DFT (PBE) predicts that GaRhZn (Fdd2) has a mean atomic volume of 14.3 Å3/atom.

r2SCAN meta-GGA predicts that Al₁₃Hf₃Mg₂Sc₂ (P4mm) has a mean atomic volume of 17.4 Å3/atom.

vdW-DF3-opt2 gives KAs4O6Cl (P6/mmm) a mean atomic volume of 17.6 Å3/atom. Experiment gives it a volume of 17.68 Å³/atom (diffraction).

r2SCAN+rVV10 predicts that half-Heusler NiSnTh has a mean atomic volume of 23.3 Å3/atom. As measured, NiSnTh (F-43m) has a volume of 23.31 Å³/atom (diffraction).

r2SCAN meta-GGA predicts that CsCl-type AlNi has a mean atomic volume of 11.7 Å3/atom. Measurements on AlNi (Pm-3m) find a volume of 11.96 Å³/atom (diffraction).

r2SCAN meta-GGA gives As₂Cu₂Zr (Cmcm) a mean atomic volume of 15.8 Å3/atom.

DFT (PBEsol) gives ScRuSi (Pnma) a mean atomic volume of 15.7 Å3/atom.

r2SCAN meta-GGA predicts that InAsO4·H2O (P-1) has a mean atomic volume of 11.0 Å3/atom.

DFT (PBEsol) predicts that Ge₅O₁₄Pb₃Zn (P321) has a mean atomic volume of 13.4 Å3/atom.

r2SCAN meta-GGA predicts that CaSc₂Si₂Th (P4/nmm) has a mean atomic volume of 24.3 Å3/atom.

r2SCAN+rVV10 predicts that Sc₂Se₄Sr (Pnma) has a mean atomic volume of 24.5 Å3/atom.

DFT (PBE) gives ScRe2 (P63/mmc) a mean atomic volume of 17.4 Å3/atom. As measured, ScRe2 (P63/mmc) has a volume of 17.23 Å³/atom (diffraction).

r2SCAN meta-GGA gives As₂Mn₃SiZr₃ (P6̄2m) a mean atomic volume of 16.6 Å3/atom.

r2SCAN meta-GGA predicts that CaMgSi (I4/mmm) has a mean atomic volume of 23.4 Å3/atom. In experiments on CaMgSi (Pnma), the volume is 22.68 Å³/atom (100 K, diffraction).

r2SCAN meta-GGA gives F₃GaMg (Pm3̄m) a mean atomic volume of 12.7 Å3/atom.

r2SCAN+rVV10 gives BaPt₂Zr (Pmmn) a mean atomic volume of 24.1 Å3/atom.

r2SCAN+rVV10 predicts that BLaPt₄ (P6/mmm) has a mean atomic volume of 16.5 Å3/atom.

r2SCAN meta-GGA predicts that Ca3Ti2Ta2N8 (C2/m) has a mean atomic volume of 12.6 Å3/atom.

r2SCAN+U gives LiNiF4 (C2/m) a mean atomic volume of 10.1 Å3/atom.

r2SCAN+D4 predicts that CdCl₂ (I4₁/amd) has a mean atomic volume of 26.1 Å3/atom. Measurements on CdCl2 (R-3m) find a volume of 24.94 Å³/atom (diffraction).

r2SCAN meta-GGA gives Li₅N₃Si (C222₁) a mean atomic volume of 8.5 Å3/atom.

DFT (PBE) gives AuCd₂Pd (Fm3̄m) a mean atomic volume of 18.4 Å3/atom.

r2SCAN+rVV10 gives Hf₂PdTc (Fm3̄m) a mean atomic volume of 17.4 Å3/atom.

r2SCAN meta-GGA gives Mg₂Ni₂Ti (P4/mmm) a mean atomic volume of 15.4 Å3/atom.